Calculated properties

BiAuCa (F-43m)
functional: r2SCAN+rVV10
V/N: 27.0 Å^3/atom
lab value: volume 26.80 Å³/atom (diffraction)

MgCaC (Pnma)
functional: r2SCAN
V/N: 18.4 Å^3/atom